C1 In1 Mn3 (space group Pm$\bar{3}$m, cubic) (magnetic moments reversed on every other (111) plane) was studied in AM05, where its V/N equals 11.6 Å³/atom.
Within PBE, Zn5SSe2Te2 (space group R3m) (+1.2% uniaxial strain along [11-20]) is found to have a V/N of 25.4 Å³/atom.
Ba1 Ge1 H2 O4 (space group I$\bar{4}$2d, tetragonal) (under an applied pressure of 6 GPa) was studied in PET-OMAD-S (machine-learned potential), where its V/N equals 11.8 Å³/atom.
Within LDA, As1 Br1 Li2 Na2 (space group R3m, rhombohedral) is found to have a V/N of 23.9 Å³/atom.
Within PBEsol, β-silicon nitride (+1.5% (11$\bar{2}$0) biaxial strain) is found to have a V/N of 10.7 Å³/atom. As measured, unstrained Si3N4 (P63/m) has a volume of 10.39 Å³/atom (200 K, diffraction).
La2TaNbO8 (space group P2) was studied in r2SCAN, where its V/N equals 13.8 Å³/atom.
Sn3PtS6Se2 (space group Cm) (at 2 GPa) was studied in PET-MAD-S 1.6+D3(BJ) (machine-learned potential), where its V/N equals 21.4 Å³/atom.
Within PET-OMat-S (machine-learned potential), PtAg3 (space group Pm-3m) is found to have a V/N of 17.0 Å³/atom.
Cl1 Cs1 I1 Rb1 (space group P4mm, tetragonal) (-1.2% (001) biaxial strain) was studied in MACE-MPA-0 (machine-learned potential), where its V/N equals 49.8 Å³/atom.
Within rev-vdW-DF2, NbCrN (space group P4/nmm) (-1% biaxial strain in the (001) plane) is found to have a V/N of 11.1 Å³/atom. Experiment gives unstrained NbCrN (P4/nmm) a volume of 11.36 Å³/atom (diffraction).
Within GFN1-xTB (tight binding), Pb4 S1 Se1 Te2 (space group R3m, rhombohedral) (+3% (0001) biaxial strain) is found to have a V/N of 27.5 Å³/atom.
Hf2 O6 Pb1 Sr1 (space group P4/mmm, tetragonal) was studied in PBE, where its V/N equals 14.4 Å³/atom.
C3 Nb1 W2 (space group P6$_3$/mmc, hexagonal) was studied in PBEsol, where its V/N equals 12.2 Å³/atom.
Within PBE+D3(BJ), Ag2 Au1 In3 (space group Amm2, orthorhombic) is found to have a V/N of 20.4 Å³/atom.
Ag2 Hg1 Mg3 Y3 (space group Amm2, orthorhombic) was studied in r2SCAN, where its V/N equals 23.6 Å³/atom.
Within PET-OMat-S (machine-learned potential), Au3 Cu1 Sn4 (space group P2/m, monoclinic) (+1.5% uniaxial strain parallel to [001]) is found to have a V/N of 22.9 Å³/atom.
O6 Si2 Ti1 (space group C222, orthorhombic) was studied in PBE, where its V/N equals 16.1 Å³/atom.
Within PBE, Al2 Ba7 Fe2 Si9 (space group Fmm2, orthorhombic) is found to have a V/N of 27.4 Å³/atom.
Within PBEsol, Al1 Cu1 Pt1 Rh1 (space group F$\bar{4}$3m, cubic) (under an applied pressure of 6 GPa) is found to have a V/N of 13.4 Å³/atom.
NaAgCl2 (space group P3m1) was studied in PET-OMat-S (machine-learned potential), where its V/N equals 22.6 Å³/atom.
ordered MoS$_{0.25}$Se$_{1.75}$ (space group Cm, monoclinic) (-0.8% uniaxial strain parallel to [010]) was studied in GFN1-xTB (tight binding) (remark: doubtful: it relaxed to a cell whose proportions differ from the given one's by over 8%), where its V/N equals 19.9 Å³/atom.
Al1 C1 Nb1 Ti1 (space group P$\bar{3}$m1, trigonal) (-1.5% (0001) biaxial strain) was studied in PBE, where its V/N equals 14.0 Å³/atom.
Ag1 Au1 Cl6 Tc1 (space group R3, rhombohedral) was studied in optB88-vdW, where its V/N equals 22.7 Å³/atom.
Within PBEsol, KLaHfTiO6 (space group F-43m) (at 3 GPa) is found to have a V/N of 12.4 Å³/atom.
K3 Nb1 O8 (space group I$\bar{4}$2m, tetragonal) (-1% (110) biaxial strain) was studied in PET-OMAD-S (machine-learned potential), where its V/N equals 14.8 Å³/atom.
Within LDA, low cristobalite (silicon dioxide) is found to have a V/N of 11.9 Å³/atom. Measurements on SiO2 (P41212) find a volume of 14.35 Å³/atom (diffraction).
Within PET-MAD-S 1.6 (machine-learned potential), In4AlGaAs2Sb4 (space group Cm) is found to have a V/N of 30.5 Å³/atom.
Within PBE+D3(BJ), ordered Mg$_{0.5}$Zn$_{0.5}$S$_5$ (space group C2/m, monoclinic) is found to have a V/N of 22.3 Å³/atom.
Within MACE-MPA-0 (machine-learned potential), PdNi3Ge4 (space group P21/m) is found to have a V/N of 14.4 Å³/atom.
Within r2SCAN, antimony (space group Im$\bar{3}$m, cubic) is found to have a V/N of 26.8 Å³/atom. In the lab, Sb (R-3m) shows a volume of 29.96 Å³/atom (4 K, diffraction).
ordered TiSi$_{0.5}$Ge$_{0.5}$ (space group C2/m, monoclinic) (-2.4% (001) biaxial strain) was studied in PBEsol, where its V/N equals 14.7 Å³/atom.
epsilon-Cu$_3$Sn (space group Pmmn, orthorhombic) was studied in PBE+rVV10L, where its V/N equals 14.4 Å³/atom. Measurements on it find a volume of 14.05 Å³/atom (diffraction).